Calculated properties

We ran PBEsol on orthorhombic AlGa5P4Sb2 (space group Pmm2) (+1.5% biaxial strain parallel to (001), zero out-of-plane strain) (remark: without LO-TO splitting) and found that its highest Γ-point phonon frequency is 392 cm⁻¹.
Measurements on SiC (3-layer polytype, F-43m) at ambient pressure find a highest zone-centre phonon of 795 cm⁻¹ (Raman). When orthorhombic carborundum (SiC) (space group Cmmm) (P = 9 GPa) is calculated with rev-vdW-DF2 (remark: doubtful: the k-mesh, or the interpolation on it, may be too coarse; without LO-TO splitting), the highest Γ-point phonon frequency is 1443 cm⁻¹.
When monoclinic yttrium monoaluminate (YAlO3) (space group P21/m) is calculated with r²SCAN (remark: without LO-TO splitting), the highest Γ-point phonon frequency is 788 cm⁻¹.
When triclinic SnCoCl5F (space group P1) (P = 0.5 GPa) is calculated with PBEsol (remark: without LO-TO splitting), the highest Γ-point phonon frequency is 388 cm⁻¹.
When Cs2NaLiSe2 (space group P-4m2) is calculated with PBEsol (remark: without LO-TO splitting), the highest Γ-point phonon frequency is 273 cm⁻¹.
We ran PBEsol on In4PSb3 (space group R3m) (-4.5% biaxial strain in the (0001) plane) (remark: without LO-TO splitting) and found that its highest Γ-point phonon frequency is 304 cm⁻¹.
We ran HSE06 on tetragonal In2LaO4I (space group P4/mmm) (remark: without LO-TO splitting) and found that its highest Γ-point phonon frequency is 527 cm⁻¹.
When Nb3C2 (space group R3m) is calculated with PET-OMAD-S (machine-learned potential) (remark: without LO-TO splitting), the highest Γ-point phonon frequency is 656 cm⁻¹.
When tetragonal zinc aluminum selenide (ZnAl2Se4) (space group I-42m) is calculated with HSE06 (remark: without LO-TO splitting), the highest Γ-point phonon frequency is 412 cm⁻¹.
When orthorhombic PdLi2F3Cl (space group Amm2) is calculated with r²SCAN (remark: without LO-TO splitting), the highest Γ-point phonon frequency is 512 cm⁻¹.
We ran r²SCAN on monoclinic MoNbSi4 (space group C2/m) (P = 3 GPa) (remark: without LO-TO splitting) and found that its highest Γ-point phonon frequency is 402 cm⁻¹.
We ran HSE06 on rhombohedral Cd2Pb2S3Se (space group R-3m) (shear strain of +3.6% between the [1-100] and [0001] directions) (remark: without LO-TO splitting) and found that its highest Γ-point phonon frequency is 253 cm⁻¹.
We ran PBEsol on orthorhombic Ga3BNAs3 (space group Amm2) (remark: without LO-TO splitting) and found that its highest Γ-point phonon frequency is 671 cm⁻¹.
When cubic Ra2NaO6Br (space group Fm-3m) (cell parameters taken from NaRa2O6I) is calculated with PBEsol (remark: without LO-TO splitting), the highest Γ-point phonon frequency is 605 cm⁻¹.
We ran SevenNet-l3i5 (machine-learned potential) on orthorhombic Al4Rh3Ru (space group Pmmm) (remark: without LO-TO splitting) and found that its highest Γ-point phonon frequency is 324 cm⁻¹.
We ran PBEsol on trigonal TlSrLiCl6 (space group P312) (remark: without LO-TO splitting) and found that its highest Γ-point phonon frequency is 229 cm⁻¹.
When tetragonal NiPd5 (space group P4/mmm) is calculated with HSE06 (remark: doubtful: the run may have ended in a false, metastable or unconverged electronic or spin state; without LO-TO splitting), the highest Γ-point phonon frequency is 232 cm⁻¹.
When CsBeAs (space group P-6m2) is calculated with PET-MAD-S 1.6 (machine-learned potential) (remark: without LO-TO splitting), the highest Γ-point phonon frequency is 511 cm⁻¹.
We ran r²SCAN on monoclinic SnCdCu2S2Se2 (space group C2) (remark: without LO-TO splitting) and found that its highest Γ-point phonon frequency is 324 cm⁻¹.
We ran r²SCAN on tetragonal NbRb2O3F (space group I4mm) (remark: without LO-TO splitting) and found that its highest Γ-point phonon frequency is 794 cm⁻¹.
When rhombohedral Mg4HgSe2Te3 (space group R3m) is calculated with r²SCAN (remark: without LO-TO splitting), the highest Γ-point phonon frequency is 297 cm⁻¹.
We ran HSE06 on Mg3Al (space group Fm-3m) (remark: without LO-TO splitting) and found that its highest Γ-point phonon frequency is 254 cm⁻¹.
We ran PBEsol on orthorhombic TiHfC2 (space group Pmmn) (remark: without LO-TO splitting) and found that its highest Γ-point phonon frequency is 682 cm⁻¹.
We ran HSE06 on tetragonal Mg2Hg2Se3Te (space group P-4m2) ((100)-plane biaxial strain: -1.6%) (remark: without LO-TO splitting) and found that its highest Γ-point phonon frequency is 295 cm⁻¹.
We ran PBEsol on orthorhombic TaMg3N3 (space group Cmcm) ((100)-plane biaxial strain: +1%) (remark: without LO-TO splitting) and found that its highest Γ-point phonon frequency is 849 cm⁻¹.
In the lab, unstrained CaO (Fm-3m) shows a highest zone-centre phonon of 295 cm⁻¹ (infrared dielectric response). We ran r²SCAN on hexagonal burnt lime (CaO) (space group P63/mmc) ((0001)-plane biaxial strain: -0.75%) (remark: without LO-TO splitting) and found that its highest Γ-point phonon frequency is 541 cm⁻¹.
When tetragonal Hg3CdTe4 (space group I-42m) (shear strain of +2.25% between the [001] and [110] directions) is calculated with PBEsol (remark: without LO-TO splitting), the highest Γ-point phonon frequency is 150 cm⁻¹.
We ran r²SCAN on orthorhombic WHfSi (space group Pnma) (remark: without LO-TO splitting) and found that its highest Γ-point phonon frequency is 418 cm⁻¹.
When Cd2Hg2SeTe3 (space group R3m) is calculated with PBEsol (remark: without LO-TO splitting), the highest Γ-point phonon frequency is 179 cm⁻¹.
We ran PBEsol on rhombohedral Ni2Ti2GeSi (space group R3m) (remark: without LO-TO splitting) and found that its highest Γ-point phonon frequency is 357 cm⁻¹.
We ran r²SCAN on trigonal BaSbBiO6 (space group P312) (remark: without LO-TO splitting) and found that its highest Γ-point phonon frequency is 639 cm⁻¹.
When orthorhombic AlAu4Ti (space group Cmmm) is calculated with r²SCAN (remark: without LO-TO splitting), the highest Γ-point phonon frequency is 231 cm⁻¹.